DFT results

Task: estimate the PET-OMat-S (machine-learned potential) result for paraelectric LiNbO3 (R-3c) (+3% biaxial strain in the (0001) plane).
Answer: volume 11.5 Å³/atom
Experiment gives unstrained LiNbO3 (R-3c) a volume of 10.29 Å³/atom (diffraction).

Q: What does vdW-DF-cx give for w-BN (P63mc)?
A: The longitudinal speed of sound in a polycrystal is 16.08 km/s, the transverse speed of sound in a polycrystal is 10.55 km/s and the elastic Debye temperature is 1895 K.
Experimentally, it has a longitudinal speed of sound of 16000 m/s (wurtzite, orientational average, inelastic X-ray scattering), a transverse speed of sound of 11450 m/s (wurtzite, orientational average, inelastic X-ray scattering) and a Debye temperature of 1400 K (wurtzite, 300 K).

Q: What does PBE0 give for CaInNH2 (P-6m2) (at 2 GPa)?
A: The calculated smallest direct gap is 2.256 eV.

Task: estimate the GGA-PBE result for B₄MoTa (#47).
Answer: density of states within about 0.2 eV of the Fermi level 0.386 states/eV per atom

Q: What does MACE-MPA-0 (machine-learned potential) give for ZrO2 (P42/nmc) (-1.2% biaxial strain in the (110) plane)?
A: The energy relative to the unstrained cell is 4.207 meV/atom and the mean in-plane stress, positive in tension is -4.939 GPa.

Q: What does MACE-MPA-0 (machine-learned potential) give for BaO₆PbZr₂ (#25) (-1% biaxial strain in the (001) plane)?
A: The energy relative to the unstrained cell is 2.332 meV/atom and the mean in-plane stress, positive in tension is -2.397 GPa.

Q: What does GGA-PBEsol give for LaNiGa2 (Cmmm) (+3.6% uniaxial strain along [010])?
A: The density of states within about 0.2 eV of the Fermi level is 0.700 states/eV per atom.

Q: What does HSE06@PBE give for Al₂InSb₃ (#119)?
A: The calculated band gap is 1.60 eV.

Q: What does GGA-PBE give for As₂LaNi₂ (#129) (-1.2% biaxial strain in the (001) plane)?
A: The density of states within about 0.2 eV of the Fermi level is 0.462 states/eV per atom, the energy relative to the unstrained cell is 2.651 meV/atom and the mean in-plane stress, positive in tension is -1.959 GPa.

Task: estimate the GGA-PBEsol result for MgCdZn2S4 (P3m1) (+1% biaxial strain in the (0001) plane).
Answer: calculated band gap 1.61 eV

Task: estimate the RPBE result for NaCl-type BiSc (+1% uniaxial strain along [111]).
Answer: density of states within about 0.2 eV of the Fermi level 0.199 states/eV per atom, mean Fermi velocity 5.865 10⁵ m/s, energy relative to the unstrained cell 0.473 meV/atom and uniaxial stress, positive in tension 0.541 GPa

Task: estimate the GGA-PBEsol result for VTe (Cmcm).
Answer: magnetic moment 0.00 μB/atom

Task: estimate the GGA-PBEsol result for cubic perovskite FeO₃Sr.
Answer: density 5.816 g/cm³, mean distance to the nearest neighbour 2.055 Å, lattice constant a 3.795 Å and mean distance from the Sr site to its 12 nearest neighbours 2.684 Å
Experiment gives it a density of 5.488 g/cm³ (perovskite, from unit-cell volume) and a = 3.869 Å (perovskite type).

Q: What does SCAN give for Co₄Fe (#12)?
A: The magnetic moment is 1.94 μB/atom.
When Fe0.2Co0.8 (alloy) is measured, the saturation moment per atom is 1.95 μB.

Q: What does GGA-PBEsol give for rutile GeO2 (P42/mnm) (+1.12% shear strain between [110] and [001])?
A: The energy relative to the unstrained cell is 0.513 meV/atom and the shear stress is 1.588 GPa.

Q: What does r²SCAN give for Mn2RuO4 (Cmce)?
A: The largest spin moment on one atom is 4.490 μB.